Calculated properties

The (0 1 0) face of TaNbWC₃ (Imm2, no. 44) (slab thickness = 8.9 Å) was studied in WC, where its electronic density of states near the Fermi level (within about 0.2 eV) equals 0.612 states/eV per atom.

Within DFT (PBEsol), a substitutional vanadium impurity at the titanium site (4-fold site) in ZrTiO₄ (Cm, no. 8) (with 16.7% vanadium) is found to have a calculated widest DOS gap near the Fermi level EF of 1.811 eV and a calculated energy of the lowest unoccupied state relative to the highest occupied state of 0.218 eV. As measured, undoped ZrTiO4 (alloy, Pbcn) has a band gap of 3.65 eV (diffuse reflectance at room temperature).

A neutral vacant phosphorus site in In₂PAs (P-4m2, no. 115) (32-atom host supercell, chemical potentials taken from the elemental phases) was studied in PET-OMat-S (machine-learned potential), where its defect formation enthalpy ΔHf equals 2.15 eV.

Within DFT (PBE), a neutral vacant hafnium site in HfNbCN (P4/mmm, no. 123) (biaxially strained by +1.5% in the (001) plane (ordered-cell indices), supercell of 32 atoms) is found to have an electronic density of states near the Fermi level (within about 0.4 eV) of 0.334 states/eV per atom.

Within DFT (PBE), the (1 0 0) face of Nb₂W₃Mo₂ (C2/m, no. 12) (slab thickness = 9.9 Å) is found to have an electronic density of states near the Fermi level (within about 0.2 eV) of 0.761 states/eV per atom.

Ca4Sb2Se (P-6m2) was studied in PET-OMat-S (machine-learned potential), where its stiffness matrix element C44 equals 7.70 GPa.

Within PBEsol+D3(BJ), the (010) surface of CsBaI3 (Pnma) (10.5 Å film) is found to have an ionization energy of 5.82 eV.

Within HSE06 hybrid DFT, an ultrathin sheet of BiSbSeTe₂ (C2/m, no. 12) (layer count 1) is found to have an electron affinity (EA) of 4.27 eV.

A substitutional sodium impurity at the magnesium site in layered perovskite Rb₂MgF₄ (1 in every 5 substituted) was studied in DFT (PBEsol), where its calculated widest DOS gap near the Fermi level EF equals 6.385 eV and its calculated energy of the lowest unoccupied state relative to the highest occupied state equals 0.000 eV.

Within r²SCAN+rVV10, a substitutional bismuth impurity at the germanium site in rutile GeO₂ (P4₂/mnm, no. 136) (1 in every 8 substituted) (remark: doubtful) is found to have a total magnetic moment per cell of 0.250 μB and a largest local magnetic moment (spin contribution) of 0.061 μB.

Within r²SCAN+D4, a substitutional nitrogen impurity at the oxygen site (site 1 of 2) in Mg₂SiO₄ (P-3m1, no. 164) (1 in every 24 substituted) is found to have a total magnetic moment per cell of 1 μB and a largest local magnetic moment (spin contribution) of 0.478 μB.

Within DFT-LDA, a substitutional arsenic impurity at the oxygen site in a sheet of SnO (with 12.5% arsenic) is found to have a calculated widest DOS gap near the Fermi level EF of 0.971 eV and a calculated energy of the lowest unoccupied state relative to the highest occupied state of 0.000 eV.

Within DFT (PBEsol), the (1 1 0) face of Ba₂PtH₆ (Cmce, no. 64) (slab thickness = 8.2 Å) is found to have a calculated band gap of 1.96 eV.

The (0 0 1) face of W₂Re (Fmmm, no. 69) (slab thickness = 13.2 Å) was studied in PET-OMat-S (machine-learned potential), where its γ_surf equals 3.15 J/m^2.

The (0 0 1) face of rock-salt SrO (Fm-3m, no. 225) (slab thickness = 15.4 Å) was studied in HSE06@PBE, where its calculated min. direct gap equals 3.842 eV. When SrO (Fm-3m) is measured, the smallest direct gap is 5.79 eV (at X, at an unstated temperature, by optical measurements, on a single crystal).

Within r²SCAN+D3(BJ), Sr₄SeS₃ (Pm-3m, no. 221) is found to have a ΔEf of -2.51 eV/atom.

Within r2SCAN meta-GGA, Au₆AsPS₆ (R3, no. 146) (remark: doubtful) is found to have an electron band mass of 0.34 m_0.

Within DFT (PBEsol), the (1 0 0) face of NbWMoSi₆ (Fmm2, no. 42) (slab thickness = 9.1 Å) is found to have a γ_surf of 2.39 J/m^2.

Within r2SCAN meta-GGA, D023 ZrAl3 (I4/mmm) is found to have an a-axis length of 3.997 Å and a length of lattice vector c of 17.22 Å. Measurements on ZrAl3 (I4/mmm) find a = 4.01, c = 17.3 Å (D0_23).

Within r2SCAN meta-GGA, a neutral Hf-on-Sn antisite in HfSnS4 (Imma) (24-atom cell) is found to have an average outward relaxation of the first-neighbor shell around the defect of -0.028 Å and a maximum atomic displacement in the host lattice of 0.068 Å.

In₃P₂As (I-4m2, no. 119) was studied in DFT (PBE), where its ΔEf equals -0.25 eV/atom.

An ultrathin sheet of Sb₂GaP₂As (Cm, no. 8) (layer count 2) was studied in PBE+D3(BJ) (remark: doubtful), where its E_vac − EF equals 4.01 eV.

A (111) film of Co (about 8 Å thick) was studied in AM05, where its magnetic moment equals 1.65 Bohr magnetons per atom.

Within PBE0@PBE, CdZnS2 (P3m1) is found to have a calculated band gap of 3.18 eV.

Within DFT (PBE), Li₂TaNbS₆ (R3, no. 146) is found to have a ΔEf of -0.95 eV/atom.

A sheet of PbSb2Te4 was studied in LAK, where its electron affinity (EA) equals 4.05 eV.

The (1 0 1) face of CuO (P4₂/mmc, no. 131) (slab thickness = 7.7 Å) was studied in DFT (PBE), where its γ_surf equals 0.59 J/m^2.

Within DFT (PBEsol), Al₄PSb₃ (I-42m, no. 121) is found to have a ΔEf of -0.20 eV/atom.

Within DFT (PBEsol), the (1 0 0) face of Sc₂O₃ (C2/m, no. 12) (slab thickness = 5.6 Å) is found to have a calculated band gap of 3.81 eV. In the lab, bulk Sc2O3 (Ia-3) shows a band gap of 6.0 eV (approximate).

Within DFT (PBEsol), a substitutional fluorine impurity at the oxygen site in ZrO₂ (P4₂/nmc, no. 137) (1 in every 16 substituted) is found to have an a-axis length of 3.607 Å, a length of lattice vector c of 5.141 Å, an average distance from the impurity site to the 2 nearest atoms of 2.168 Å and a per-atom volume change ΔV/V0 of 0.436 %.

Within WC, a sheet of ZrPtS2Se2 (remark: doubtful) is found to have an ionization energy of 5.83 eV.

Within DFT (PBE), O substituting for N (site 1 of 3) in Hf6CN5 (P-3m1) (1 in 15) is found to have an a-axis length of 3.226 Å, a length of lattice vector c of 15.75 Å, an average distance from the impurity site to the 6 nearest atoms of 2.372 Å and a per-atom volume change ΔV/V0 of 0.177 %.